Simulation summary

At the DFT-PBEsol level, CoPt intermetallic (P-3m1) ((0001) in-plane biaxial strain of -0.5%) shows an average in-plane stress (tensile positive) of -2.681 GPa.
According to HSE12, AuAlSe2 (I-42d) has an electron effective mass of 0.12 m_e.
At the DD-r2SCANH level, carbon dioxide (CO2) (P4_2/mnm) (pressure: 2 GPa) shows a calculated minimum direct band gap of 12.33 eV.
At the rMS-RPBEl level, SiSn (F-43m) (+1.5% biaxial strain in the (111) plane, other dimensions held) shows a directionally averaged hole effective mass (harmonic mean) of 0.088 m_e, an energy difference ΔE with respect to the unstrained lattice of 5.581 meV/atom and an average in-plane stress (tensile positive) of 2.148 GPa.
According to GLLB-SC, C8H26Al2N4 (P-1) (pressure: 4.5 GPa) has an electron effective mass of 1.43 m_e.
At the HSE06+D3(BJ) level, diphosphorus trisulfide (P2S3) (P2_1/m) shows a calculated minimum direct band gap of 0.296 eV and a directionally averaged hole effective mass (harmonic mean) of 0.041 m_e.
At the DFT (r2SCAN) level, Ti4Ru5Al intermetallic (P4/mmm) (-2.4% strain applied along the [100] axis) shows an atomic volume of 14.0 Å³ per atom.
At the rVV10 level, C6H8N2O3 (C2/c) (at 1.5 GPa) shows an atomic volume of 8.2 Å³ per atom. When C6H8N2O3 (C2/c) at ambient pressure is measured, the volume is 9.15 Å³/atom (120 K, diffraction).
According to rVV10, TiWS2Se2 (P-3m1) has an atomic volume of 20.6 Å³ per atom.
At the DFT-PBEsol level, Ge3Si4C3 (Cm) (+1.5% biaxial strain in the (100) plane) shows a density of states N(E) averaged over approximately E_F ± 0.2 eV of 0.107 states/eV per atom, an energy difference ΔE with respect to the unstrained lattice of 2.674 meV/atom and an average in-plane stress (tensile positive) of 2.348 GPa.
According to GFN1-xTB (tight binding), NbPt7 (Fm-3m) has an atomic volume of 17.1 Å³ per atom.
According to DFT (r2SCAN), Mn3FeHg2Al2 intermetallic (Fmmm) (in the Mn3FeZn2Al2 lattice) has a compression modulus of 201 GPa.